Formula  Symmetry  System  Functional  Remark  Result  experiment
Mg2Pt2ZnIn  P-4m2  -  PBEsol  -  bulk modulus 91 GPa  -
MoRu2Co (11-20)  P-6m2  thickness t = 4.0 Å  r2SCAN  -  surface energy 2.61 J/m2  -
Ni10HgAu  C2/m  -  PBEsol+DMFT  -  computed band gap 0.00 eV  -
Mn3N2  -  film, in (101) orientation,, ≈11 Å thick, Mn → Fe substitution at the outermost Mn sites  vdW-DF-C09  -  magnetic moment 0.85 μB/atom  -
BiInS3  Pnma  (001) surface, 13.0 Å film  PBEsol  -  surface energy 0.15 J/m2  -
MgCd2Zn3Te6  Pm  -  r2SCAN  -  lattice constant a 7.740 Å; lattice constant b 4.457 Å; lattice constant c 10.99 Å  -
Pb3O4  P42/mbc  Tl substituting for Pb (3-fold site), 1 in 12  r2SCAN  -  substitution energy 1.90 eV  -
Ni7Sn8  P2/m  neutral tin self-interstitial, 30-atom cell, Ni-rich growth conditions  PBEsol  -  formation energy 2.73 eV  -
CrAlSe3  Cmc21  neutral Cr interstitial, 30-atom cell  r2SCAN+rVV10  -  largest shift of a host atom 0.313 Å  -
Co2Pd2Ni5 (1 0 0)  C2/m  thickness t = 20.5 Å  r2SCAN  -  surface energy 2.60 J/m2  -
Pt4Au (1 0 1)  I4/m  thickness t = 10.0 Å  r2SCAN+SOC  doubtful: it includes the strain energy of another functional's geometry  surface energy 1.94 J/m2  -
wolframite-type NiMoO4  P2/c  (001) surface, 9.7 Å film  r2SCAN  not the ground state  computed band gap 1.18 eV  bulk NiMoO4 (P2/c): band gap = 1.7 eV (polycrystal, 295 K, optical reflectance edge)
KAg2VO4 (1 0 0)  I-42m  thickness t = 8.7 Å  HSE06  -  electron affinity 3.54 eV  -
CsInBr2  C2/c  -  PBEsol  -  lattice constant a 10.13 Å; lattice constant b 9.610 Å; lattice constant c 8.048 Å; density 4.165 g/cm³; mean distance to the nearest neighbour 3.104 Å; β of the conventional cell 124.0 °  -
InSn  P-6m2  (11-20) surface, 14.6 Å film  PBEsol  -  mean distance to the nearest neighbour 3.174 Å; distance between the film's outermost nuclei 13.16 Å; shortest distance between two atoms 3.102 Å  -
InYAl2N4  P3m1  O substituting for N (next to 3 In and 1 Y), under +3% of biaxial strain in the (0001) plane (on the ordered crystal's own axes), 25% O  HSE06  -  computed widest gap near the Fermi level 0.612 eV; computed gap between filled and empty levels 0.000 eV  -
Mn2FeAs (1 1 0)  F-43m  thickness t = 4.0 Å  LDA  -  density of states within about 0.2 eV of the Fermi level 0.850 states/eV per atom; spin polarisation near the Fermi level -10.41 %; largest spin moment on one atom 4.043 μB  -
A-site-ordered spinel CuGaCr4S8  -  neutral copper-on-sulfur antisite (next to 3 Cr and 1 Cu), 28-atom supercell, referenced to the pure elements  PET-OMat-S (machine-learned potential)  not the ground state  formation energy 3.10 eV  -
ScAlN2 (1 0 1)  P4/nmm  thickness t = 11.5 Å  HSE06  -  mean distance to the nearest neighbour 1.953 Å; distance between the film's outermost nuclei 11.11 Å; shortest distance between two atoms 1.798 Å  -
Cd2Zn3Te5  R3m  Se substituting for Te (site 4 of 5), 1 in 20  PBEsol  -  computed widest gap near the Fermi level 0.661 eV; computed gap between filled and empty levels 0.661 eV  Cd0.4Zn0.6Te (alloy, zinc blende, F-43m): optical gap = 1.7 eV (film, direct; thermally evaporated, annealed at 400 C in Ar, UV-VIS-NIR spectroscopy)
FeCo2Ni2 (10-11)  R-3m  thickness t = 6.4 Å  r2SCAN  -  surface energy 2.56 J/m2  -
Pt3Al  I4/mcm  -  PBEsol  -  density of states within about 0.4 eV of the Fermi level 0.509 states/eV per atom  -
BaLaPd2Ga2 (11-20)  P-3m1  thickness t = 4.5 Å  BEEF-vdW  -  computed band gap 0.00 eV  -
CrCoP  Pnma  -  PBEsol  -  volume 10.7 Å³/atom  -
SrCoGa5  P4/mmm  Ba substituting for Sr, 1 in 4  r2SCAN  -  density of states within about 0.4 eV of the Fermi level 0.421 states/eV per atom  -
MgGeO3 ilmenite  -  -  SCAN  -  volume 9.7 Å³/atom  volume = 9.67 Å³/atom (diffraction)
In4P3As  -  film, in (11-20) orientation,, around 10 Å thick, {110} surface in the parent cubic setting, substitutional N on the outermost As sites  PBEsol  -  mean distance to the nearest neighbour 2.465 Å; height between the outermost atoms 8.736 Å; distance from a replaced site to the nearest atom of the rest of the film 2.090 Å  -
Y4BiTe3 (1 0 0)  I4/mmm  thickness t = 12.2 Å  HSE06  -  density of states within about 0.2 eV of the Fermi level 0.428 states/eV per atom  -
SnAsTe3  R3m  2D form, 2-layer-thick film  LDA  -  density of states within about 0.2 eV of the Fermi level 0.475 states/eV per atom  -
Ti4Pt5Zn  P4/mmm  -  PBEsol  without LO-TO splitting  highest zone-center phonon 297 cm-1  -
Ca4MgIn3  R-3m  Ga substituting for In (14-fold site), 1 in 12  rMS-RPBEl  -  density of states within about 0.4 eV of the Fermi level 0.485 states/eV per atom  -
Mo3Ir  Pm-3n  -  PBEsol+DMFT  -  largest lasting moment of a d shell in the paramagnet 0.144 μB; largest instantaneous moment of a d shell 1.769 μB  -